We ran PET-OMat-S (machine-learned potential) on MgZnO2 in P3m1 (at 10 GPa) and found that its volume per atom is 11.5 Å3/atom.
When Fe3Co2Ni in P4/mmm is calculated with MEAM (force field), the volume per atom is 11.6 Å3/atom.
We ran PBEsol+D3(BJ) on PbCdSSe in P-6m2 and found that its volume per atom is 30.5 Å3/atom.
We ran WC on ordered In0.5Ga0.5P0.75As0.25 in Pmm2 and found that its volume per atom is 23.7 Å3/atom.
We ran r2SCAN meta-GGA on Li2HCl in R-3m and found that its volume per atom is 13.2 Å3/atom.
When Co2FeMg in P4/mmm is calculated with DFT (PBEsol), the volume per atom is 12.1 Å3/atom.
When In2B3NAs4 in R3m is calculated with DFT (PBEsol), the volume per atom is 15.9 Å3/atom.
Experiment gives unstrained NiSi (Pnma) a volume of 12.09 Å³/atom (diffraction). We ran PET-OMAD-S (machine-learned potential) on orthorhombic nickel monosilicide in Pnma (under biaxial strain of -1% in the (100) plane) and found that its volume per atom is 11.7 Å3/atom.
As measured, CuBr (F-43m) has a volume of 23.03 Å³/atom (diffraction). When γ-copper(I) bromide in F-43m is calculated with PBEsol+D3(BJ), the volume per atom is 21.0 Å3/atom.
When HfNbO4 in P-4m2 (+2.4% uniaxial deformation along [001]) is calculated with DFT (PBEsol), the volume per atom is 10.7 Å3/atom.
When Ga4TeSe2S in R3m (+2.4% biaxial strain in the (0001) plane) is calculated with PBE+D3(BJ), the volume per atom is 25.8 Å3/atom.
We ran MACE-MPA-0 (machine-learned potential) on Cu3Rh in R-3m and found that its volume per atom is 12.8 Å3/atom.
Experiment gives SiO2 (P3221) a volume of 13.03 Å³/atom (diffraction). When silica in Ima2 is calculated with Tersoff (force field), the volume per atom is 18.8 Å3/atom.
We ran DFT (PBE) on PtCdGa4Bi4 in C222 (under an applied pressure of 4.5 GPa) and found that its volume per atom is 24.6 Å3/atom.
When ordered In0.5Ga0.5Se0.5Te0.5 in P-6m2 is calculated with PBE+D3(BJ), the volume per atom is 29.8 Å3/atom.
We ran SevenNet-0 (machine-learned potential) on ZnIn4SnN6 in Cm and found that its volume per atom is 15.4 Å3/atom.
Experimentally, TaS2 (Fmm2) has a volume of 35.06 Å³/atom (diffraction). We ran vdW-DF-C09 on 1T-tantalum disulfide and found that its volume per atom is 18.4 Å3/atom.
We ran rigid-ion Morse (force field) on ordered Sn0.5Si0.5O2 in P21 (under an applied pressure of 7.5 GPa) and found that its volume per atom is 11.0 Å3/atom.
We ran PET-OMat-S (machine-learned potential) on ordered PbZr0.5Ti0.5O3 in P4mm and found that its volume per atom is 14.3 Å3/atom.
We ran DFT (PBE) on Ru2PtNiSi4 in Pm and found that its volume per atom is 13.7 Å3/atom.
When Ba2HfO4 in I4/mmm is calculated with DFT (PBEsol) (remark: doubtful), the volume per atom is 16.4 Å3/atom.
When Sr4NdMn5O15 in C2/m is calculated with PBE+U, the volume per atom is 11.6 Å3/atom.
We ran PET-OMat-S (machine-learned potential) on ordered CdTe0.5S0.5 in Cm and found that its volume per atom is 30.9 Å3/atom.
When ZrNb3O8 in Pmmm is calculated with MACE-MPA-0 (machine-learned potential), the volume per atom is 12.5 Å3/atom.